Compound; Symmetry; Case; measured; Theory; Remark; Result
hexagonal Li3P; P63/mmc; +3% (0001) biaxial strain, out-of-plane dimension fixed; -; HSE03; -; calculated band gap 1.29 eV
AlB3N2As2; Pmm2; under 6 GPa; -; HSE06@PBE; -; calculated smallest direct gap 1.361 eV
Ti3CoNi4Si4 (titanium cobalt nickel silicide); Pm; -; -; PBEsol; -; volume 12.3 Å³ per atom
ordered In0.4Ga0.6As; Imm2; -2.4% (001) biaxial strain, out-of-plane dimension fixed; -; r2SCAN; -; "energy relative to the unstrained cell 14.05 meV/atom; mean in-plane stress, positive in tension -3.926 GPa"
FeSi-type OsSi; P213; +2% biaxial strain in the (111) plane; unstrained OsSi (cubic, P213): band gap = 0.34 eV; GW (G0W0 from PBE); -; calculated smallest direct gap 0.867 eV
ordered MgS0.2Te0.8; R3m; -; -; PBEsol; -; calculated band gap 1.74 eV
Mn-Zn compound MnZn; Pm-3m; -; -; LDA; -; net moment 1.32 μB per atom
Cu5FBr4; I4/mmm; -; -; GFN1-xTB (tight binding); -; calculated band gap 0.57 eV
ScGe2SbS5; P3m1; -; -; LDA; -; energy of formation -0.89 eV per atom
ordered CoGe0.25Si0.75; R3; -; -; PBEsol; -; energy of formation -0.61 eV per atom
NaCrSe2 (sodium chromium selenide); R-3m; +3% (0001) biaxial strain, out-of-plane dimension fixed; unstrained NaCrSe2 (R-3m): saturation moment per atom = 0.75 μB (single crystal, in a saturating field, 2 K, SQUID magnetometry); PW91; -; net moment 0.75 μB per atom
MoReS4 (molybdenum rhenium sulfide); P-6m2; -; -; LDA; doubtful: it includes the strain energy of another functional's geometry; energy of formation -0.76 eV per atom
Ru4GeSi3; R3; -; -; SevenNet-0 (machine-learned potential); without LO-TO splitting; top optical phonon 346 cm⁻¹
Ni3Cd3AlAs (nickel cadmium aluminum arsenide); Pmm2; -; -; r2SCAN+rVV10; -; density of states within about 0.2 eV of the Fermi level 0.355 states/eV per atom
ordered ZnS0.5Se0.5; Ima2; -; -; PBE; -; energy relative to the R3m order -1.364 meV/atom
ordered Ge0.5Sn2.5N4; Pm; -; -; HSE06@PBE; -; calculated band gap 1.18 eV
LiCaSb (lithium calcium antimonide); P4/nmm; ε_biax = +1% in the (001) plane; -; WC; without LO-TO splitting; top optical phonon 393 cm⁻¹
Li3AgAuBr5 (lithium silver gold bromide); Imm2; -; -; PBE+D3(BJ); -; energy of formation -1.10 eV per atom
K2NiFeF7 (potassium nickel iron fluoride); Imma; -; -; r2SCAN; -; calculated gap between filled and empty bands at the mesh's k-points, which can be wider than the band gap (0 if under 0.1 eV) 1.53 eV
Ge3Si5; Cm; -1.5% uniaxial strain along [100]; -; PBEsol; without LO-TO splitting; top optical phonon 490 cm⁻¹
YAl2N3 (yttrium aluminum nitride); Cmcm; -; -; MACE-MPA-0 (machine-learned potential); -; volume 11.1 Å³ per atom
Mn-Au compound MnAu; Pm-3m; lattice parameters set to MnZn values; -; LDA; -; "density of states within about 0.2 eV of the Fermi level 0.991 states/eV per atom; mean Fermi velocity 3.668 10⁵ m/s; spin polarisation near the Fermi level -59.41 %; elastic constant C11 407.1 GPa; elastic constant C12 417.5 GPa; elastic constant C44 205.8 GPa"
LaNi2Zn; P63/mmc; -1.2% biaxial strain in the (0001) plane; -; PBEsol; -; strain normal to the (0001) plane 1.205 %
SbOBr; -; sheet; -; PBEsol; -; calculated band gap 1.69 eV